DFT results

hexagonal Co3Si [P6_3/mmc, #194] by PBEsol -> net magnetization 0.72 μB/atom
rocksalt hafnium nitride(001) surface, 11.3 Å slab by r²SCAN -> mean density of states in a window of roughly ±0.2 eV centred on EF 0.290 states/eV per atom
GeSnO4 [Pmmm] by rigid-ion Morse (force field) -> B0 244 GPa
cubic aluminum nitride(110) surface [F-43m, #216], 9.2 Å slab by r²SCAN -> E_vac − E_CBM 2.61 eV [expt.: AlN (phase not stated): electron affinity = 1.9 eV (clean surface, approximate)]
monoclinic Sn2GeSi21 [Cm, #8] by PW91 (remark: doubtful: the gap is so narrow that the bands may be inverted) -> harmonic average of the effective mass of holes over crystal directions 0.236 m₀
trigonal Zn3SSeTe(11-20) surface [P3m1, #156], 6.1 Å slab by PBE -> ionization potential 5.62 eV
HfZr2N3 [I4/mmm] by PET-OMat-S (machine-learned potential) -> formation enthalpy -1.82 eV atom⁻¹
tetragonal strontium nickel tungstate [I4/m, #87] by r²SCAN -> largest local spin magnetic moment μ_spin 1.687 μ_B [expt.: ordered moment = 1.9 μB (tetragonal B-site ordered double perovskite, for Ni, 1.5 K, neutron powder diffraction)]
monoclinic InGaAl2O6 [Cm, #8] by PBE -> calculated energy gap 2.64 eV
monoclinic Bi2Sb6Se5STe6 [Pm, #6] by PBE+D3(BJ) -> formation enthalpy -0.23 eV atom⁻¹
hexagonal manganese selenide(10-10) surface [P6_3/mmc, #194], 9.8 Å slab by PBEsol (remark: not the ground state) -> E_vac − EF 4.79 eV
spinel MgRh2O4 by PBEsol -> calculated max. energy gap near EF 1.001 eV, calculated HOMO-LUMO gap 1.001 eV